r2SCAN gives hexagonal SrTl2 [P63/mmc] a volume of 31.5 A^3/atom. In the lab, it shows a volume of 30.53 Å³/atom (diffraction).

r2SCAN predicts that monoclinic lithium nickelate (LiNiO2) [C2/m] has a crystallographic density D_x of 4.89 g/cm3, a decomposition energy (negative if stable) of 19 meV/atom and a cohesion energy of 4.52 eV atom⁻¹. Measurements on LiNiO2 (layered, R-3m) find a density of 4.8 g/cm³ (theoretical (crystallographic) density).

r2SCAN gives Hf2Pt3 [I4/mmm] a volume of 17.6 A^3/atom.

spin-polarised G₀W₀@HSE06 predicts that triclinic Fe3TaO6 [P1] (start: HSE06) has an energy of the lowest unoccupied d state relative to the CBM (G0W0 on HSE06) of 0.00 eV.

r2SCAN+rVV10 gives trigonal CuScSe2 [P3m1] a crystallographic density D_x of 5.36 g/cm3, a decomposition energy (negative if stable) of 14 meV/atom and a cohesion energy of 4.72 eV atom⁻¹. In the lab, CuScSe2 (trigonal, P-3) shows a density of 5.39 g/cm³ (X-ray).

r2SCAN+rVV10 predicts that InI2Br [C2/m] has a volume of 42.6 A^3/atom.

the Bethe-Salpeter equation (on r2SCAN's bands) predicts that monoclinic BaBe(BF4)F3 [P21] has a S_1 exciton binding energy (BSE) of 1.879 eV, an energy of the first bright exciton relative to the lowest singlet exciton of 0.000 meV, a total oscillator strength f_tot of the first bright exciton of 0.23 per nm³, an oscillator strength of the first bright exciton along its strongest polarization direction of 0.7 per nm³ and an E(S_1) − E(T_1) of 156.0 meV.

r2SCAN gives tetragonal Mn2FeGe [I4/mmm] a max. atomic moment of 3.21 Bohr magnetons, a μ_0M of 0.00 T, an absolute DOS spin polarization at E_F of 0.0 % and a FM stabilisation energy against the most favourable competing order of -6 meV per magnetic atom.